Within rev-vdW-DF2, orthorhombic lanthanum dititanate in #36 (biaxially strained by -0.75% in the (001) plane) (remark: doubtful) is found to have a directionally averaged hole effective mass (harmonic mean) of 2.768 m_e.
Within PBE, ordered Si0.5Ge0.25Sn0.25 in #8 is found to have a mean density of states in a window of roughly ±0.4 eV centred on EF of 0.088 states/eV per atom.
Within PBE, PtNiSi2 in Pmn21 is found to have a mean density of states in a window of roughly ±0.2 eV centred on EF of 0.293 states/eV per atom.
Within GLLB-SC, gamma-trisilicon tetranitride is found to have an electron effective mass m* of 0.41 m_e. In the lab, Si3N4 (amorphous) shows an electron mass of 0.5 m_e (film, approximate value).
Mg3PCl3 in Pm-3m was studied in PBEsol, where its mean atomic volume equals 19.9 Å³/atom.
Within PBEsol, nickel monosilicide (NiSi) in #65 (constrained to the TiSi lattice) (remark: without LO-TO splitting) is found to have a highest Γ-point phonon frequency of 69 1/cm. Measurements on NiSi (Pnma) find a highest zone-centre phonon of 398 cm⁻¹ (film, Raman scattering at room temperature).
Within r²SCAN, a 2D form of VWS2Se2 (constrained to the NbWS2Se2 lattice) (remark: doubtful) is found to have a work function φ of 5.91 eV.
corundum-type In2O3 in R-3c (-2.4% biaxial strain in the (0001) plane, other dimensions held) was studied in PBE+D3 (remark: doubtful), where its directionally averaged hole effective mass (harmonic mean) equals 1.282 m_e.